DFT results

CHf2N2Zr (C2, #5), +2.4% biaxial (001) strain at constant perpendicular cell length by GGA-PBE -> DOS near EF (about ±0.4 eV) 0.282 states/eV per atom, mean in-plane normal stress in the tension-positive convention 13.03 GPa
gupeiite (Fe3Si) by TPSS -> volume 10.7 Å³ per atom; vs lab value: volume 11.34 Å³/atom (diffraction)
wolframite-type MgO4W (P2/c, #13), (100) biaxial strain, ε = -0.8% by GGA-PBEsol -> calculated band gap 3.32 eV; vs lab value: unstrained MgO4W (P2/c): band gap 4.95 eV (77 K, excitation threshold of thermally stimulated luminescence)
CNNbTa (P-6, #174), uniaxially strained by +2% along [0001] by GGA-PBE -> DOS near EF (about ±0.4 eV) 0.350 states/eV per atom, strain energy 7.558 meV per atom, uniaxial stress σ (positive in tension) 10.35 GPa
GaMg3O6Sc (R3m, #160) by GGA-PBE -> calculated band gap 2.46 eV
CdMnSeTe (R3m, #160) by GGA-PBEsol (remark: not the ground state) -> calculated band gap 0.31 eV
Ba2O6TiZr (P4/mmm, #123), (110) biaxial strain, ε = -0.8% by rigid-ion Morse (force field) -> strain energy 1.684 meV per atom, mean in-plane normal stress in the tension-positive convention -2.494 GPa
W5Mo2C7 (Cm), +3.6% uniaxial strain along [001], other dimensions held by vdW-DF-cx -> DOS near EF (about ±0.4 eV) 0.185 states/eV per atom
CoGa8Y2 (P4/mmm, #123), (110) biaxial strain, ε = +1.6% by DFT-LDA -> lattice parameter a 4.138 Å, unit cell dimension c 11.03 Å, density 6.985 g cm⁻³, average distance from each atom to its closest neighbor 2.680 Å, distance from cobalt to the closest atom in its first coordination shell 2.429 Å, d_max from Co to its first coordination shell 2.429 Å; vs lab value: unstrained CoGa8Y2 (Ho2CoGa8 type, P4/mmm): a = 4.226, c = 11.04 Å
Al6CoNb (C2/m, #12) by PET-OMat-S (machine-learned potential) -> volume 15.0 Å³ per atom
CdLi2SiTe4 (I-4, #82) by MACE-MPA-0 (machine-learned potential) -> C44 14.70 GPa
WC-type NNb, (0001) biaxial strain, ε = +2% by optB88-vdW -> DOS near EF (about ±0.2 eV) 0.135 states/eV per atom, strain energy 19.31 meV per atom, mean in-plane normal stress in the tension-positive convention 13.37 GPa
2H-GaP by r2SCAN+D3(BJ) -> volume 20.3 Å³ per atom; vs lab value: GaP (F-43m): volume 20.24 Å³/atom (diffraction)
IrO4Rh (Cmmm, #65), sheared by +3.38% between the [100] and [001] axes by GGA-PBE -> DOS near EF (about ±0.2 eV) 0.548 states/eV per atom, strain energy 4.565 meV per atom, stress in shear 3.993 GPa
ordered Hg0.5Zn0.5Te (R3m, #160), (11-20) biaxial strain, ε = +3.6% by Stillinger-Weber (force field) -> lowest optical-branch frequency at the BZ center (negative for an imaginary mode) 46.83 cm⁻¹
CuPt-ordered In0.5Ga0.5As (R3m, #160), (0001) biaxial strain, ε = +2.4% by GGA-PBEsol -> lattice parameter a 4.261 Å, unit cell dimension c 20.16 Å, density 5.256 g cm⁻³, average distance from each atom to its closest neighbor 2.527 Å, distance from indium to the closest atom in its first coordination shell 2.619 Å, d_max from In to its first coordination shell 2.635 Å
β-N4Si3 (P63/m, #176), (11-20) biaxial strain, ε = +1.6% by r2SCAN+D4 -> static dielectric constant ε0 7.8; vs lab value: unstrained N4Si3 (β, P63/m): static permittivity 7.9 (ceramic, 298 K)
HgSnNAs (R3m) by PET-OMAD-S (machine-learned potential) -> lowest optical-branch frequency at the BZ center (negative for an imaginary mode) 19.95 cm⁻¹
cubic perovskite CsI3Sn, uniaxially strained by +1.6% along [001] by GW (G0W0 from PBE) -> calculated band gap 0.78 eV
Ti2Si (R-3m) by DFT-LDA -> volume 16.4 Å³ per atom
VSnS4 (P-3m1), -1% uniaxial strain along [1-100] by DFT-LDA -> net magnetization 0.17 μB per atom
2H-S2W (P63/mmc, #194) by AM05 (remark: doubtful: it includes the strain energy of another functional's geometry) -> formation enthalpy -0.97 eV per atom; vs lab value: formation enthalpy -259.4 kJ/mol (C7, 298.15 K)
CdCuO6Zn4 (Cm, #8) by GGA-PBE -> formation enthalpy -1.13 eV per atom
HfZrO4 (Pc), -0.5% biaxial strain in the (010) plane by DFT-LDA -> calculated band gap 3.68 eV
Cs2K4Ni2O5 (P42/mnm, #136) by PBE+U -> largest on-site spin moment 1.590 μB
ordered Hf0.5Ti0.5O2 (I-4m2, #119), (001) biaxial strain, ε = +0.75% by PET-MAD-S 1.6 (machine-learned potential) (remark: without LO-TO splitting) -> ω_max(Γ) 658 cm⁻¹
alpha-BeBr2, ε = +3% along [001], all other strain components zero by r2SCAN+D3(BJ) -> calculated band gap 5.95 eV
Co3Fe2Mn (P4/mmm, #123) by GGA-PBE -> DOS near EF (about ±0.2 eV) 1.364 states/eV per atom, spin polarization around the Fermi energy -20.79 %, largest on-site spin moment 2.389 μB
GaN3ScY (Imm2, #44) by GGA-PBE -> volume 12.2 Å³ per atom
InFe3Ga2O9 (Cmcm) by r²SCAN -> net magnetization 0.00 μB per atom
InGaO3 (R32) by GGA-PBE -> calculated band gap 1.47 eV; vs lab value: InGaO3 (β-Ga2O3 type, C2/m): band gap 3.3 eV (approximate)
NaCl-type InTe by rVV10 -> volume 31.6 Å³ per atom; vs lab value: volume 29.22 Å³/atom (diffraction)